Calculated properties

With hybrid DFT (HSE06), we obtain for FeNiSe4(010) surface (No. 14) (11.6 Å thick film) (remark: doubtful: the run may have ended in a false, metastable or unconverged electronic or spin state) a largest single-site spin moment (m_max) of 1.361 Bohr magnetons.
Calculations on the (010) surface of La2NiPtO6 (P21/c) (8.5 Å film) with HSE12s yield a theoretical bandgap energy of 0.00 eV.
Calculations on the (11-20) surface of KICl2 (P63/mmc) (7.5 Å film) with DFT (r2SCAN) yield a specific surface energy of 0.10 J/m².
Calculations on the (101) surface of Ta5Rh4Pt (P4/mmm) (11.2 Å film) with hybrid DFT (HSE06) (remark: doubtful: it includes the strain energy of another functional's geometry) yield a specific surface energy of 2.78 J/m².
With DFT (r2SCAN), we obtain for a neutral Ga vacancy (site 2 of 5) in Ga5NPAs3 (Cm) (30-atom cell) a largest displacement magnitude among host-lattice atoms of 0.376 Å.
With SevenNet-0 (machine-learned potential), we obtain for M'-YTaO4 (P2/c) a formation energy per atom of -3.30 eV atom⁻¹. Experiment gives YTaO4 (P2/c) a formation enthalpy of -2067 kJ/mol (M' monoclinic, powder, 298 K, oxide melt solution calorimetry with literature oxide enthalpies).
With hybrid DFT (HSE06), we obtain for IrLi2Si3(10-10) surface (No. 194) (8.6 Å thick film) a theoretical bandgap energy of 0.00 eV. When bulk IrLi2Si3 (phase not stated) is measured, the band gap is 0 eV (a metal, no gap).
Calculations on BiGeNaTe3 (No. 156) with hybrid DFT (HSE06) yield a unit-cell edge length a of 4.358 Å, a c lattice constant of 11.26 Å, a D_calc of 6.162 g/cc, an avg. NN distance r_NN of 3.069 Å and a minimum nearest-neighbour distance of 2.902 Å.
With hybrid DFT (HSE06), we obtain for AgTi3(100) surface (No. 129) (8.6 Å thick film) a work function Φ of 3.41 eV.
With r2SCAN+D3(BJ), we obtain for PSb (No. 2) a theoretical bandgap energy of 0.00 eV.
Calculations on CF2Y2(11-20) surface (No. 164) (10.9 Å thick film) with hybrid DFT (HSE06) yield an IP of 3.38 eV.
Calculations on a neutral Mo-on-Nb antisite in NbMoO4 (I-4m2) (30-atom cell, from the pure elements) with hybrid DFT (HSE06) (remark: doubtful: it includes the strain energy of another functional's geometry) yield a defect formation enthalpy ΔH_f of 2.73 eV.